Simulation summary

* ScBi2GaO6 [R-3]: DFT (PBEsol) volume 12.7 Å³ per atom
* Al1 In2 N4 Y1 [I-4]: r2SCAN meta-GGA density 5.667 g/cm³, mean distance to the nearest neighbour 2.020 Å, lattice constant a 4.892 Å, lattice constant c 9.832 Å, mean distance from the Y site to its 4 nearest neighbours 2.239 Å
* Hf1 S1 Se3 Ti1, isolated sheet: DFT (PBE) work function 5.36 eV
* Fe4 Pd1 Pt3 [Cmmm], +1% biaxial strain parallel to (010), zero out-of-plane strain: DFT (PBE) net magnetic moment 1.65 μB per atom
* Cd2Hg2SSeTe2 [Pmm2]: SCAN calculated band gap 0.00 eV
* Al1 K1 O6 Zr2 [Amm2]: SevenNet-l3i5 (machine-learned potential) (remark: without LO-TO splitting) highest zone-center phonon frequency 839 cm⁻¹
* GaAs [Fm-3m], on the lattice of InAs: GFN1-xTB (tight binding) bulk modulus 70 GPa [lab value: unstrained GaAs (zincblende, F-43m): bulk modulus = 74.8 GPa]
* γ-GaSe [R3m], +2% biaxial strain in the (0001) plane: PET-MAD-S 1.6+D3(BJ) (machine-learned potential) volume 25.0 Å³ per atom [lab value: unstrained GaSe (P63/mmc): volume = 24.24 Å³/atom (diffraction)]
* CsSnI2Br perovskite [P4/mmm]: r2SCAN meta-GGA hole mass (harmonic mean over directions) 0.050 m_e
* ZrPtS4 [P2/m]: PBE+D3(BJ) bulk modulus 42 GPa
* Cl2 H4 Mg1 O2 [C2/m]: DFT (PBEsol) shear modulus (Hill average) 10.21 GPa, Young's modulus (Hill average) 26.59 GPa, Poisson's ratio (Hill average) 0.302, longitudinal speed of sound in a polycrystal 4.296 km/s, transverse speed of sound in a polycrystal 2.286 km/s
* As1 Cd1 Cl1 Pb1 [P3m1], at a pressure of 1.5 GPa: DFT-LDA density of states within about 0.2 eV of the Fermi level 0.216 states/eV per atom
* Hg1 P4 [P21/c]: r2SCAN meta-GGA mean distance from the Hg site to its 6 nearest neighbours 2.874 Å
* ordered Sn0.5Ge0.5Se [Pmc21]: MS2 (remark: doubtful: it includes the strain energy of another functional's geometry) formation energy -0.29 eV per atom
* Hf1 Nb1 O6 Sr2 [P4/mmm]: DFT (PBEsol) density of states within about 0.2 eV of the Fermi level 0.254 states/eV per atom
* ordered Ta0.5Nb0.5N [P321], uniaxial [1-100] strain of +1.5%: SevenNet-l3i5 (machine-learned potential) energy relative to the unstrained cell 1.980 meV/atom, uniaxial stress, positive in tension 3.670 GPa
* B2 N1 Sb1 [Amm2]: DFT-LDA (remark: doubtful: it includes the strain energy of another functional's geometry) formation energy 0.48 eV per atom
* As1 Cu4 Mg4 P3 [P-43m]: DFT (PBE) formation energy -0.36 eV per atom
* Nb1 S4 Te4 W3 [P3m1]: PBE+D3(BJ) lattice constant a 3.349 Å, lattice constant c 25.55 Å, density 8.585 g/cm³, mean distance to the nearest neighbour 2.533 Å
* CuSe [P4/nmm]: r2SCAN+D4 (remark: doubtful: it includes the strain energy of another functional's geometry) energy relative to the P63/mmc structure 51.64 meV/atom
* Hf1 N1 [P63/mmc]: DFT-LDA bulk modulus 303 GPa [lab value: Hf1 N1 (rock salt, Fm-3m): bulk modulus = 306 GPa]
* Na2PtGeO4 [P-3m1]: DFT (PBEsol) density 5.540 g/cm³, mean distance to the nearest neighbour 2.110 Å, lattice constant a 3.196 Å, lattice constant c 12.80 Å, mean distance from the Pt site to its 6 nearest neighbours 2.081 Å
* Co1 Ir2 Ni1 Si4 [Pm], (001)-plane biaxial strain: -0.5%: SevenNet-0 (machine-learned potential) volume 13.1 Å³ per atom
* SiC [R3m], at 6 GPa: BLYP density of states within about 0.2 eV of the Fermi level 0.141 states/eV per atom